Formula  Symmetry  System  Method  Remark  Result  experimental value
BaSe2Te  P-42_1m, tetragonal  -  DFT-HSE06  -  calculated lowest direct band-gap energy E_dir 1.861 eV  -
CdAl4SbAs3Se  Pm  -  mBEEF  -  hole conductivity effective mass (directional harmonic mean) 0.327 m_0  -
Zn2Pb2SbPAs2  P1, triclinic  -  DFT-r2SCAN  -  N(E) within ~0.4 eV of E_F 0.109 states/eV per atom  -
BaFePtO6  P-31c, trigonal  ferromagnetic  DFT (LDA)  doubtful: it includes the strain energy of another functional's geometry  formation enthalpy -1.8 eV per atom  -
Cu2SiSe3  P2_1/c, monoclinic  -  DFT-r2SCAN  -  electron effective mass m* 0.17 m_0  -
KIrTe2  P-3m1  -  DFT-PBEsol  doubtful  static ε_r 14  -
Mg2ZnO3  P-3m1, trigonal  -  DD-r2SCANH  -  calculated lowest direct band-gap energy E_dir 6.460 eV  -
C3H8ClNO4  P2_1/c, monoclinic  3 GPa  r2SCAN+D3(BJ)  -  mean atomic volume 8 Å3/atom  C3H8ClNO4 (P21/c) at ambient pressure: volume 9.71 Å³/atom (293 K, diffraction)